Calculated properties

1. C2H5AsO2 in P1, at 4 GPa: rVV10 density 2.480 g/cm³, mean distance to the nearest neighbour 1.239 Å, mean distance from the As site to its 3 nearest neighbours 1.688 Å
2. Y3PdNiCuGa3 in P-6: DFT (r2SCAN) density 6.981 g/cm³, mean distance to the nearest neighbour 2.696 Å, lattice constant a 6.986 Å, lattice constant c 3.965 Å, mean distance from the Ga site to its 12 nearest neighbours 2.943 Å
3. HgF in No. 225: r2SCAN+D3(BJ) density 10.49 g/cm³, mean distance to the nearest neighbour 2.591 Å, lattice constant a 5.181 Å, shortest distance from Hg to another atom 2.591 Å; vs expt.: HgF (I4/mmm): density 8.73 g/cm³
4. Mg4SiGeO8 in F-43m, -1.5% biaxial strain in the (001) plane: hybrid DFT (HSE06) density 4.070 g/cm³, mean distance to the nearest neighbour 1.798 Å, shortest distance from Si to its first shell of neighbours 1.665 Å, longest distance from Si to its first shell of neighbours 1.665 Å, strain normal to the (001) plane 1.138 %
5. Al5IrNiCo2Ru in No. 38: DFT (r2SCAN) density 8.153 g/cm³, mean distance to the nearest neighbour 2.478 Å, lattice constant a 2.952 Å, lattice constant b 4.087 Å, lattice constant c 20.42 Å, mean distance from the Ir site to its 14 nearest neighbours 2.702 Å
6. Ta4Pt5Pd in P4/mmm: DFT (r2SCAN) density 18.79 g/cm³, mean distance to the nearest neighbour 2.793 Å, lattice constant a 2.809 Å, lattice constant c 20.22 Å, mean distance from the Ta site to its 12 nearest neighbours 2.825 Å
7. Zr2MoSn2Se10 in P3m1: r2SCAN+rVV10 density 5.806 g/cm³, mean distance to the nearest neighbour 2.671 Å, lattice constant a 3.735 Å, lattice constant c 30.91 Å, mean distance from the Mo site to its 6 nearest neighbours 2.612 Å
8. Pd9Pb2Ge in P-3m1: DFT (r2SCAN) density 12.29 g/cm³, mean distance to the nearest neighbour 2.785 Å, lattice constant a 5.699 Å, lattice constant c 6.938 Å, mean distance from the Ge site to its 12 nearest neighbours 2.806 Å
9. PtTe2 in No. 205: DFT (r2SCAN) density 10.16 g/cm³, mean distance to the nearest neighbour 2.739 Å, lattice constant a 6.652 Å, mean distance from the Pt site to its 6 nearest neighbours 2.739 Å; vs expt.: PtTe2 (moncheite, P-3m1): density 10.16 g/cm³
10. Mo4Ru3Nb2 in No. 164: DFT (r2SCAN) density 10.38 g/cm³, mean distance to the nearest neighbour 2.602 Å, lattice constant a 4.432 Å, lattice constant c 8.209 Å, mean distance from the Ru site to its first shell of neighbours 2.867 Å
11. ZnMg3N2O in No. 123: DFT (r2SCAN) density 3.897 g/cm³, mean distance to the nearest neighbour 1.962 Å, lattice constant a 3.088 Å, lattice constant c 8.145 Å, mean distance from the Zn site to its 2 nearest neighbours 1.829 Å
12. Ba3SiN3 in No. 148: hybrid DFT (HSE06) density 5.159 g/cm³, mean distance to the nearest neighbour 2.165 Å, lattice constant a 10.06 Å, lattice constant c 10.61 Å, mean distance from the Ba site to its 5 nearest neighbours 2.876 Å
13. Bi2NiCoIn2 in No. 160: DFT (r2SCAN) density 9.938 g/cm³, mean distance to the nearest neighbour 2.734 Å, lattice constant a 4.489 Å, lattice constant c 21.98 Å, mean distance from the Bi site to its first shell of neighbours 2.924 Å
14. C10H18Br2N4Se2Sn in P-1: r2SCAN+D3(BJ) density 2.483 g/cm³, mean distance to the nearest neighbour 1.226 Å, lattice constant a 6.989 Å, lattice constant b 7.352 Å, lattice constant c 8.685 Å, mean distance from the Se site to its first shell of neighbours 1.857 Å
15. IrLi2CuH6 in No. 164: hybrid DFT (HSE06) density 4.687 g/cm³, mean distance to the nearest neighbour 1.785 Å, lattice constant a 4.742 Å, lattice constant c 5.016 Å, mean distance from the Cu site to its 6 nearest neighbours 2.003 Å
16. ReNa2F6 in No. 164: DFT-PBEsol density 4.986 g/cm³, mean distance to the nearest neighbour 2.063 Å, lattice constant a 5.662 Å, lattice constant c 4.153 Å, mean distance from the Na site to its 12 nearest neighbours 2.732 Å
17. BaMn2Al2 in I4/mmm: DFT-PBEsol density 4.654 g/cm³, mean distance to the nearest neighbour 2.741 Å, lattice constant a 4.301 Å, lattice constant c 11.62 Å, mean distance from the Al site to its 5 nearest neighbours 2.656 Å
18. ZrTa3C4 in Pm-3m: DFT (r2SCAN) density 12.27 g/cm³, mean distance to the nearest neighbour 2.260 Å, lattice constant a 4.520 Å, mean distance from the Zr site to its 6 nearest neighbours 2.260 Å
19. wurtzite HgTe: DFT-PBEsol density 7.895 g/cm³, mean distance to the nearest neighbour 2.818 Å, lattice constant a 4.597 Å, lattice constant c 7.543 Å, shortest distance from Hg to another atom 2.818 Å; vs expt.: HgTe (F-43m): density 8.081 g/cm³ (single crystal, 290 K)
20. Cr3GeP in No. 63: DFT-PBEsol density 6.545 g/cm³, mean distance to the nearest neighbour 2.317 Å, lattice constant a 2.937 Å, lattice constant b 12.51 Å, lattice constant c 7.171 Å, mean distance from the Ge site to its 6 nearest neighbours 2.561 Å
21. Sb3GaN4 in P3m1: DFT (r2SCAN) density 5.367 g/cm³, mean distance to the nearest neighbour 2.071 Å, lattice constant a 3.242 Å, lattice constant c 16.69 Å, mean distance from the Sb site to its 4 nearest neighbours 2.411 Å
22. NiLaO3 in No. 74: DFT-PBEsol density 7.464 g/cm³, mean distance to the nearest neighbour 2.013 Å, lattice constant a 5.341 Å, lattice constant b 7.508 Å, lattice constant c 5.450 Å, mean distance from the Ni site to its 6 nearest neighbours 1.916 Å; vs expt.: NiLaO3 (perovskite, R-3c): density 7.212 g/cm³ (from unit-cell volume)
23. SnVS2Se2 in P-6m2: rVV10 density 4.932 g/cm³, mean distance to the nearest neighbour 2.620 Å, lattice constant a 3.565 Å, lattice constant c 11.98 Å, mean distance from the Sn site to its 6 nearest neighbours 2.750 Å
24. Ce2NOCl in No. 11: DFT-PBEsol density 6.158 g/cm³, mean distance to the nearest neighbour 2.429 Å
25. ZrV2WN2 in P21/m: DFT (r2SCAN) density 9.480 g/cm³, mean distance to the nearest neighbour 2.106 Å
26. Ti2MnPt2CoAl2 in P-4m2: DFT-PBEsol density 10.06 g/cm³, mean distance to the nearest neighbour 2.592 Å, lattice constant a 4.228 Å, lattice constant c 6.037 Å, mean distance from the Pt site to its 8 nearest neighbours 2.598 Å
27. NaSb in No. 14: DFT (r2SCAN) density 4.042 g/cm³, mean distance to the nearest neighbour 3.046 Å, lattice constant a 6.772 Å, lattice constant b 6.339 Å, lattice constant c 12.45 Å, β of the conventional cell 117.1 °; vs expt.: density 4.03 g/cm³ (X-ray), a = 6.8, b = 6.34, c = 12.48 Å (experimental cell quoted from Crystal Structures 1, on the paper's own axes)
28. Ag2V3TiTa6 in No. 107: DFT (r2SCAN) density 12.49 g/cm³, mean distance to the nearest neighbour 2.739 Å, lattice constant a 4.502 Å, lattice constant c 19.71 Å, mean distance from the Ta site to its first shell of neighbours 2.939 Å
29. cubic BAs in F-43m: DFT (r2SCAN) density 5.192 g/cm³, mean distance to the nearest neighbour 2.073 Å, lattice constant a 4.787 Å, mean distance from the As site to its 4 nearest neighbours 2.073 Å; vs expt.: density 5.22 g/cm³, a = 4.777 Å (cubic, 298 K)
30. PtK2F6 in No. 164: DFT (r2SCAN) density 4.896 g/cm³, mean distance to the nearest neighbour 2.139 Å, lattice constant a 5.773 Å, mean distance from the Pt site to its 6 nearest neighbours 1.955 Å; vs expt.: a = 5.778, c = 4.635 Å (298 K, powder X-ray diffraction)
31. GaNi9Ge2 in No. 139, I4/mmm ordered phase, 56% dissimilar pairs: DFT (r2SCAN) density 9.304 g/cm³, mean distance to the nearest neighbour 2.497 Å, lattice constant a 5.001 Å, lattice constant c 21.22 Å
32. Ta2Fe3Co in P63/mmc: DFT-PBEsol density 13.18 g/cm³, mean distance to the nearest neighbour 2.466 Å, lattice constant a 4.683 Å, lattice constant c 7.808 Å, mean distance from the Ta site to its 16 nearest neighbours 2.794 Å